First-principles data

At the PET-MAD-S 1.6 (machine-learned potential) level, C3NbSi2 (P3m1) shows a shear modulus (Hill average) of 112.7 GPa, a Young's modulus (Hill average) of 285.5 GPa, an elastic constant C11 of 384.5 GPa, an elastic constant C12 of 86.70 GPa, an elastic constant C13 of 119.3 GPa and an elastic constant C33 of 425.3 GPa. At the PBE level, Ag4Cd2InPd (R-3m) (under 4.5 GPa pressure) shows a change in volume of -4.682 %. At the PET-OMAD-S (machine-learned potential) level, AgAl (R-3m) (under biaxial strain of +2.4% in the (0001) plane) shows a volume of 16.7 Å³ per atom. According to MACE-MPA-0 (machine-learned potential), Ni3PdSi4Ti4 (Pm) has a bulk modulus of 161 GPa. According to PBE, ClCu2F (P4/mmm) (remark: doubtful) has a density of states within about 0.2 eV of the Fermi level of 0.068 states/eV per atom. At the PBEsol level, ε-elemental iron (-1.5% axial strain in the [11-20] direction) (remark: doubtful) shows a density of states within about 0.2 eV of the Fermi level of 1.237 states/eV per atom and a mean Fermi velocity of 3.669 10⁵ m/s. As measured, AlAs (F-43m) has a band gap of 2.15 eV (zincblende, 298 K). At the RPBE level, zincblende aluminium arsenide (F-43m) shows a theoretical band gap of 1.59 eV. When CaWO4 (I41/a) is measured, the volume is 13.03 Å³/atom (diffraction). According to PBEsol, CaWO4 (I41/a) has a volume of 12.8 Å³ per atom. At the PBEsol level, GaZn2Zr (P4/mmm) shows a lattice constant a of 3.963 Å, a lattice constant c of 4.090 Å, a density of 7.541 g/cm³ and a mean distance to the nearest neighbour of 2.802 Å. According to r2SCAN, In4S3Se (Pm) (remark: doubtful: it relaxed to a cell whose proportions differ from the given one's by over 8%; without LO-TO splitting) has a top optical phonon of 326 cm⁻¹. At the SevenNet-l3i5 (machine-learned potential) level, GeSn (Pmma) shows a volume of 29.2 Å³ per atom. At the PET-OMAD-S (machine-learned potential) level, As4Hg2InV (I-4) shows a volume of 25.9 Å³ per atom. At the HSE06 level, skutterudite iridium triantimonide shows a theoretical smallest direct gap of 0.697 eV. At the PBEsol level, BePbCTe (I212121) shows an energy of formation of 0.67 eV per atom. As measured, unstrained K2SnTe3 (Cmce) has a volume of 36.01 Å³/atom (170 K, diffraction). At the PBE level, K2SnTe3 (Cmce) (under biaxial strain of -0.75% in the (010) plane) shows a volume of 37.4 Å³ per atom. At the PET-MAD-S 1.6 (machine-learned potential) level, Al2BN3 (P6_3mc) (under 8 GPa pressure) shows a volume of 8.7 Å³ per atom. In the lab, VSe (P63/mmc) shows a volume of 16.59 Å³/atom (diffraction). According to PBEsol, VSe (Cmcm) has a volume of 16.7 Å³ per atom. According to MACE-MPA-0+D3(BJ) (machine-learned potential), HfO6Sr2Ti (P4/mmm) (-1.2% axial strain in the [001] direction) has a volume of 12.9 Å³ per atom. According to rev-vdW-DF2, AsBrRu (P-6m2) has a net moment of 0.55 μB per atom. At the vdW-DF-cx level, MgGeO2 (P4mm) shows a volume of 15.0 Å³ per atom. At the HSE06 level, GeHf2O8Ti (Pm) shows a theoretical band gap of 4.99 eV. According to PBE, BaBiHfNaO6 (F-43m) has a theoretical smallest direct gap of 1.278 eV. Experiment gives unstrained Sr3Ru2O7 (I4/mmm) a = 3.887, c = 20.732 Å (295 K, powder X-ray diffraction). At the PBE level, Ruddlesden–Popper SRO327 (I4/mmm) (+2% axial strain in the [100] direction) shows a lattice constant c of 20.34 Å, a density of 5.877 g/cm³, a mean distance to the nearest neighbour of 2.136 Å, a shortest distance from Sr to its first shell of neighbours of 2.444 Å, a longest distance from Sr to its first shell of neighbours of 2.843 Å and a mean transverse strain of -0.392 %. According to PBE, InO7ScSi2 (C2) (+3% axial strain in the [010] direction) has a lattice constant a of 6.612 Å, a lattice constant b of 8.933 Å, a lattice constant c of 4.695 Å, a density of 4.037 g/cm³, a mean distance to the nearest neighbour of 1.735 Å and a shortest distance from Si to its first shell of neighbours of 1.624 Å. At the r2SCAN level, CsVOF4 (cesium tetrafluorooxovanadate(V)) (Pnma) shows a largest spin moment on one atom of 0.000 μB. At the MACE-MPA-0 (machine-learned potential) level, HfN6W2Zr3 (P-3m1) shows a volume of 11.6 Å³ per atom. At the PW91 level, CoGa3 (P4_2/mnm) shows a density of states within about 0.4 eV of the Fermi level of 0.397 states/eV per atom. According to PBE+D3, zinc-blende ZnS (F-43m) (-1.5% biaxial strain in the (001) plane) has an energy relative to the unstrained cell of 2.622 meV/atom and a mean in-plane stress, positive in tension of -1.454 GPa. At the PBE level, GaInN2 (Pmc2_1) (-0.5% axial strain in the [001] direction) (remark: doubtful) shows a uniaxial stress, positive in tension of -1.124 GPa. At the LDA (VWN) level, AuAlTe2 (P-3m1) shows a theoretical band gap of 0.00 eV. At the MACE-MPA-0 (machine-learned potential) level, Nb2ReTi (P2/m) shows an energy of formation of -0.16 eV per atom. At the r2SCAN level, Hf4N7Ti3 (R-3m) (+3% axial strain in the [0001] direction) shows a theoretical band gap of 0.00 eV.